First-principles data

rhombohedral In2TeSe in R3m, rhombohedral, sheet, 3 ML
functional: HSE06@PBE
remark: doubtful
ionization energy: 5.09 eV

cubic Cu2O in Pn-3m, cubic, (1 1 1)-oriented surface, thickness t = 4.9 Å
functional: PBEsol+D3(BJ)
ionization energy: 5.24 eV
experiment: ionisation energy = 5.62 eV (cuprite, simple cubic, (111) face, 300 K, photoemission with 6 eV laser light)

perovskite MgGeO3 in Pnma, (100) surface, 10.3 Å film
functional: PBEsol+D3(BJ)
ionization energy: 6.27 eV

cubic GeTe in Fm-3m, (100) surface, 17.9 Å film
functional: r2SCAN
ionization energy: 4.36 eV

Sn2S3Se in P21/m, sheet, 1 layer
functional: HSE06@PBE
ionization energy: 6.76 eV

rhombohedral AlBN2 in R3m, rhombohedral, (11-20)-oriented surface, thickness t = 7.2 Å
functional: PBE
ionization energy: 4.83 eV

rhombohedral Mg2SSe in R-3m, rhombohedral, (11-20)-oriented surface, thickness t = 9.4 Å
functional: PBE
ionization energy: 4.86 eV

monoclinic Zn2CdHg3Te6 in Cm, monoclinic, (0 1 0)-oriented surface, thickness t = 6.7 Å
functional: LDA
ionization energy: 5.46 eV

SnBiSbTe4, neutral Te vacancy (next to 3 Bi and 3 Sn) in a sheet, 28 atoms/cell
functional: PBEsol
remark: doubtful
ionization energy: 4.53 eV

3R-WS2 in R3m, sheet, 1 layer
functional: LDA
ionization energy: 5.93 eV
experiment: WS2 (R3m): ionisation energy = 5.74 eV (film, 1 layer)

wurtzite ZnSe in P63mc, hexagonal, (10-10)-oriented surface, thickness t = 13.8 Å
functional: HSE06@PBE
ionization energy: 6.32 eV
experiment: ZnSe (phase not stated): ionisation energy = 6.82 eV (photothreshold)

trigonal InBP2 in P3m1, trigonal, (11-20)-oriented surface, thickness t = 3.7 Å
functional: PBEsol
ionization energy: 5.42 eV

CdZnTe2 in I-42d, (110) surface, 4.4 Å film
functional: PBEsol
ionization energy: 5.39 eV

BiSc2SbTe6, sheet
functional: HSE06
remark: doubtful
ionization energy: 5.46 eV

InAlP2, (11-20) film, ~8 Å slab cut parallel to {110} of the cubic parent structure, with As occupying the outermost P sites
functional: PBE
ionization energy: 5.38 eV

orthorhombic GeSiO4 in Cmmm, orthorhombic, (1 0 0)-oriented surface, thickness t = 12.1 Å
functional: PBEsol
ionization energy: 8.04 eV

GeSe, sheet
functional: LDA
ionization energy: 4.37 eV

hexagonal CsMgCl3 in P63/mmc, hexagonal, (11-20)-oriented surface, thickness t = 7.5 Å
functional: PBE
ionization energy: 6.78 eV

KAuS in Cmcm, (100) surface, 9.4 Å film
functional: WC
ionization energy: 4.18 eV

trigonal Ga3AlN4 in P3m1, trigonal, (11-20)-oriented surface, thickness t = 7.9 Å
functional: rev-vdW-DF2
ionization energy: 5.98 eV

tetragonal Li2CaGeO4 in I-42m, tetragonal, (1 0 0)-oriented surface, thickness t = 12.8 Å
functional: PBE+D3(BJ)
ionization energy: 7.02 eV

rhombohedral CdCl2 in R-3m, rhombohedral, sheet, 1-layer
functional: r²SCAN+D3(BJ)
ionization energy: 8.36 eV

monoclinic NbSeSBr2 in C2/m, monoclinic, sheet, 1-layer
functional: revPBE
ionization energy: 5.40 eV

wurtzite GaP in P63mc, (10-10) surface, 13.4 Å film
functional: revPBE
ionization energy: 5.23 eV
experiment: GaP (F-43m): ionisation energy = 5.86 eV

alpha-Sn, (1 1 0)-oriented surface, hydrogen-terminated film, 9.5 Å thick
functional: r2SCAN
ionization energy: 4.66 eV

HfZrP2I2, sheet
functional: PBEsol
ionization energy: 5.53 eV

beta-BeO, (0 0 1)-oriented surface, thickness t = 4.0 Å
functional: PBEsol
ionization energy: 6.73 eV

GeSb2S2Te2, sheet
functional: PBE+D3(BJ)
remark: doubtful
ionization energy: 5.20 eV

tetragonal Li4NH in I41/a, tetragonal, (0 0 1)-oriented surface, thickness t = 9.8 Å
functional: r2SCAN
ionization energy: 2.42 eV

trigonal Al2PSb in P3m1, trigonal, (11-20)-oriented surface, thickness t = 8.2 Å
functional: PBEsol
ionization energy: 5.13 eV

Mg5CdO6 in C2/m, (100) surface, 4.6 Å film
functional: PBE
ionization energy: 3.80 eV

orthorhombic GaSBr in Pmmn, orthorhombic, sheet, 1-layer
functional: r2SCAN
ionization energy: 6.70 eV